Simulation summary

According to r2SCAN+rVV10, Au1 C1 Cl1 O1 [Cmcm] has a density of 5.32 g/cm³, an energy above competing phases of 147 meV/atom and a cohesive energy of 4.45 eV/atom. At the DFT-PBE level, Ge2 La1 [P6/mmm] shows a formation energy of -0.66 eV/atom. At the r2SCAN+rVV10 level, Tl2Hg3S4 [C2/c] shows a density of 8.26 g/cm³, an energy above competing phases of -10 meV/atom and a cohesive energy of 2.45 eV/atom. At the hybrid DFT (HSE06) level, Ga2 Si2 Sn1 Te3 [R3m] shows a calculated band gap of 0.83 eV. At the DFT-PBE level, Be1 F4 Mn1 [I-4] shows a density of 1.90 g/cm³ and a cohesive energy of 4.78 eV/atom. According to DFT (r2SCAN), LiBaP7 [Ama2] has a calculated band gap of 1.66 eV. At the a fit to the RPA's screening (on r2SCAN's bands) level, Al4 Ba1 S7 [Cmm2] shows an inverse range of the screening of 1.25 Å⁻¹. According to r2SCAN+rVV10, Cu1 O2 Rb3 [P4_2/mnm] has a density of 4.18 g/cm³, an energy above competing phases of 8 meV/atom and a cohesive energy of 3.22 eV/atom. According to DFT (r2SCAN), Cu1 O5 Pb4 [P422] has a calculated band gap of 0.81 eV. According to a test of r2SCAN+U's magnetic order (no splitting calculated), szomolnokite (FeSO4·H2O) has a mean altermagnetic splitting in HSE06 of 0.000 eV. According to DFT (r2SCAN), Cs2 F6 Zr1 [R-3m] has a magnetic moment of 0.00 μB/atom. At the DFT (r2SCAN) level, Be2 K1 P1 S1 [I4mm] shows a volume of 17.7 Å³/atom. At the r2SCAN+U fit to orders level, Ba3 Fe2 O7 [Cmce] shows a magnon bandwidth by the fit to orders of 143 meV and a Curie-Weiss temperature by the fit to orders of 528 K. At the hybrid DFT (HSE06) level, Ba2BiInS5 [Cmc21] shows a calculated band gap of 2.28 eV. In the lab, it shows a band gap of 1.55 eV (UV-vis-NIR optical absorption). According to DFT (r2SCAN), La2NiMnO6 [Pmma] has a largest atomic moment of 2.60 μB, a magnetisation of 0.00 T and a lead of parallel spins over the best other order of -8 meV per magnetic atom. In experiments on La2NiMnO6 (P21/c), the saturation moment per atom is 0.439 μB (polycrystal, 5 K, magnetization up to 5 T). In experiments on La2NiMnO6 (double perovskite), the ordered moment is 3 μB (ceramic, for Mn, neutron diffraction). According to DFT (r2SCAN), Li1 Sn2 Te3 [C2/c] has a density of 5.91 g/cm³, an energy above competing phases of 14 meV/atom, a cohesive energy of 2.95 eV/atom and a states at Fermi level of 0.50 per eV per atom. At the DFT-PBE level, ZrNbCo [Fddd] shows a volume of 16.8 Å³/atom. At the r2SCAN+U level, Hf1 Ni1 O6 W1 [P4_2nm] (remark: the magnetic order is undecided) shows a magnetic moment of 0.22 μB/atom. According to DFT-PBE, Be4 Li1 Rh1 [F-43m] has a density of 4.28 g/cm³, an energy above competing phases of 54 meV/atom, a cohesive energy of 3.99 eV/atom and a states at Fermi level of 0.49 per eV per atom. According to HSEsol, As3 Cd3 Cs1 K2 [P-62m] has a magnetic moment of 0.00 μB/atom. At the DFT (r2SCAN) level, Fe2 Ir1 Ni1 Pt1 [Cm] shows a largest atomic moment of 3.25 μB, a magnetisation of 1.43 T, a size of the spin polarisation at Fermi level of 33 % and a lead of parallel spins over the best other order of 33.7 meV per magnetic atom. According to HSE06 with spin-orbit coupling, Br1 Cl3 La4 Sn2 [P3m1] has an overall share of the conduction edge's spins on one axis in HSE06 of 36 %, a valley splitting of the valence edge in HSE06 of 0.000 meV and an excess of the least direct gap over the band gap with spin-orbit coupling in HSE06 of 0.48 eV. At the DFT (r2SCAN) level, Co1 Mn3 [Immm] (remark: the magnetic order is undecided) shows a magnetic moment of 0.00 μB/atom. According to r2SCAN+rVV10, Br2 Cl2 Ni1 [P-3m1] has a density of 4.00 g/cm³, an energy above competing phases of 123 meV/atom and a cohesive energy of 2.65 eV/atom.